Calculated properties

IrPt₃Si₄ (space group Pm); PBE; mean Pt-site bond distance (CN = 10) 2.689 Å
MnO₂ (space group P4₂nm); PBE; volume per atom 10 A^3/atom [experiment: MnO2 (P42/mnm): volume 9.25 Å³/atom (diffraction)]
Cs2SnBr6 (space group Fm-3m), on the lattice of Cs2SnI6; rVV10 (remark: doubtful); hole effective mass (harmonic mean over directions) 1.730 m₀
TaWSe₄ (space group P6̄m2); PBE; DOS within ~0.2 eV of E_F 0.444 states/eV per atom
Hf₂Zr₃Pb (space group P6̄m2); PET-OMat-S (machine-learned potential) (remark: without LO-TO splitting); maximum zone-center phonon frequency (no LO-TO splitting) 171 cm⁻¹
Cd₂ZnS₂Se (space group Imm2), +3% uniaxial strain along [100]; PBEsol; hole effective mass (harmonic mean over directions) 0.279 m₀; ΔE vs. the undeformed cell 3.506 meV per atom; stress along the uniaxial loading direction (positive for tension) 1.663 GPa
NaLuMn6O8 (space group R3); PBE+U; E_f -2.1 eV per atom
ZrTe₂ (space group P3̄m1); PBE+D3(BJ) (remark: without LO-TO splitting); maximum zone-center phonon frequency (no LO-TO splitting) 224 cm⁻¹
Ti3MoSi4 (space group Pmmm), -2.25% biaxial strain in the (010) plane; PET-OMat-S (machine-learned potential); volume per atom 14 A^3/atom
Ti5CN4 (space group Immm), -2.4% uniaxial strain along [001], other dimensions held; GFN1-xTB (tight binding); ΔE vs. the undeformed cell 6.132 meV per atom; stress along the uniaxial loading direction (positive for tension) -9.989 GPa
Ruddlesden–Popper K₂NiF₄, +3.38% shear strain between [100] and [001]; MS2; maximum local spin moment 1.718 Bohr magnetons [experiment: unstrained K2NiF4 (K2NiF4 type, I4/mmm): ordered moment 2 μB (for Ni)]
RhTe₂ (space group Pnnm), +0.5% uniaxial strain along [010]; PBE (remark: doubtful: the average over energy may be far from the value at the Fermi level itself, and can even change the other way); DOS within ~0.2 eV of E_F 0.773 states/eV per atom
Pb5C4Ge (space group R3m); PET-OMAD-S (machine-learned potential); E_f 1.3 eV per atom
TiNbAlC (space group P3̄m1), -1.2% uniaxial strain along [1-100]; PBEsol; ΔE vs. the undeformed cell 1.972 meV per atom; stress along the uniaxial loading direction (positive for tension) -3.667 GPa
Ti2SiGe (space group Pmmm), +4.5% shear strain between [010] and [001]; PET-MAD-S 1.6 (machine-learned potential); ΔE vs. the undeformed cell 0.314 meV per atom; σ_shear 0.028 GPa
PbSnP₂ (space group R3m); LDA; E_f 0.2 eV per atom